vacancy-ordered double perovskite Rb₂SnBr₆ (Fm3̄m)
functional: HSE06+D3
calculated E_g (direct): 2.29 eV

layered perovskite Sr2RuO4 (I4/mmm)
functional: HSE06+D3
aggregate shear modulus: 82.2 GPa
polycrystalline Young's modulus E: 210 GPa
Poisson's ratio (polycrystalline average): 0.275
single-crystal elastic constant C11: 331 GPa
single-crystal elastic constant C12: 79.1 GPa
single-crystal elastic constant C13: 74.9 GPa
lab value: shear modulus 66.79 GPa (single crystal, 295 K), C11 232 GPa (single crystal, 300 K, resonant ultrasound spectroscopy), C12 128 GPa (single crystal, 4 K, pulse-echo ultrasound), C13 85 GPa (tetragonal layered perovskite, single crystal, 4 K, resonant ultrasound spectroscopy)

rocksalt RbCl
functional: DFT-PBE
formation enthalpy: -1.99 eV per atom
lab value: formation enthalpy -430.4 kJ/mol (rock-salt, 298 K)

KV₄O₁₀ (Cmcm)
functional: r2SCAN+U
remark: the same as without the splitting, since it is a metal in r²SCAN+U
highest Γ-point phonon frequency including LO-TO splitting: 1078 cm-1

CrCl₂ (Pnnm)
functional: PBE+U
a-axis lattice constant: 6.374 Å
cell length b: 7.081 Å
cell length c: 3.501 Å
lab value: a = 5.974, b = 6.624, c = 3.488 Å (diffraction, on the paper's own axes)

Y₂Fe₁₄B (P4₂/mnm)
functional: MS2
Y spin moment: 0.23 μ_B
Fe spin moment: 2.81 μ_B
B spin moment: 0.20 μ_B
lab value: ordered moment 1.95 μB (for Fe, 4c site, neutron diffraction)

Nb2AlC MAX phase (P63/mmc)
functional: rVV10
longitudinal sound speed: 7.17 km s⁻¹
v_T: 4.22 km s⁻¹
θ_D: 565 K
lab value: longitudinal speed of sound 7.125 km/s (polycrystal, ultrasonic speeds of sound), transverse speed of sound 4.31 km/s (by ultrasonic pulse echo, on a polycrystal), Debye temperature 540 K (211 MAX phase, calorimetric)

Tb4GaSbS9 (Aea2)
functional: r2SCANh
remark: 4f levels left out
calculated E_g (direct): 3.22 eV
lab value: band gap 2.44 eV (orthorhombic)

CdCl2-type NiI₂ (R3̄m)
functional: HSEsol
a-axis lattice constant: 3.903 Å
cell length c: 20.375 Å
lab value: a = 3.892 Å (CdCl2 type)

Pb7O4(BO3)Br3 (C2/c)
functional: DFT (LDA)
a-axis lattice constant: 15.756 Å
cell length b: 8.816 Å
cell length c: 20.850 Å
beta: 96.89 °

CsGdZnTe₃ (Cmcm)
functional: vdW-DF2
V/N: 40.3 Å^3/atom
lab value: volume 35.98 Å³/atom (153 K, diffraction)

Pb₂Nb₂O₃(SeO₃)₄ (C2/c)
functional: r2SCAN+D4
formation enthalpy: -1.62 eV per atom